With Boltzmann equation in r2SCAN+rVV10, we obtain for ZnGaAsS (R3m) (temperature: 300) an average lattice thermal conductivity at 300 K (r2SCAN+rVV10) of 21.4 W/(m K), a minimum over directions of the lattice thermal conductivity κ_l at 300 K from r2SCAN Boltzmann transport of 18.80 W/(m K), a r2SCAN Boltzmann-transport lattice thermal conductivity anisotropy (highest/lowest direction) at 300 K of 1.21, a mean ratio of phonon line width to phonon frequency at 300 K (DFT-BTE, r2SCAN) of 1.48 % and a coherence fraction κ_C/(κ_P + κ_C) at 300 K from r2SCAN BTE calculations of 1.49 %.

With r2SCAN+rVV10, we obtain for NaAcO2 (P21/c) a D_calc of 7.54 g/cm3, a decomposition energy (negative if stable) of 10 meV per atom and a cohesive energy E_c of 5.49 eV per atom.

Calculations on β-PtO2 (Pnnm) with DFT (r2SCAN) yield a bulk elastic modulus of 237 GPa. Measurements on PtO2 (Pa-3) find a bulk modulus of 314 GPa.

With G0W0 from r2SCAN, we obtain for ScTaN2 (P63/mmc) an excited-electron lifetime at 2 eV from one-shot GW of 16.8 fs, an electron IMFP at 2 eV (G0W0) of 6.7 nm, an electron IMFP at 5 eV (G0W0) of 1.1 nm, an inelastic lifetime τ of 2 eV holes in the G0W0 approximation of 22.5 fs and a G0W0 hole inelastic mean free path at 2 eV of 10.1 nm.

Calculations on Li2Mg3Ge2Te6 (R-3m) with r2SCAN+rVV10 yield a total magnetic moment per atom of 0.00 μ_B/atom.

With Boltzmann equation in PET-MAD, on a structure that the potential relaxed and DFT didn't, we obtain for HgAl2SiAs4 (Pmn21) (temperature: 300, grain: 50) a κ_l,avg (grain size 50 nm, 300 K, MLIP-BTE) of 2.67 W/(m K).

With the Boltzmann equation for a metal (r2SCAN, scaled by Ziman's formula, with PBEsol's spin-orbit correction), we obtain for Li2NiSn (F-43m) (spin-orbit: if heavy) a phonon contribution to the resistivity at 77 K from Ziman's formula with the r2SCAN functional and any spin-orbit coupling (SOC) correction of 1.15 μΩ cm.

With r2SCAN+rVV10, we obtain for (C2H6)(CH4)(HCl)2(PBrF2) (P-1) a bulk elastic modulus of 6 GPa.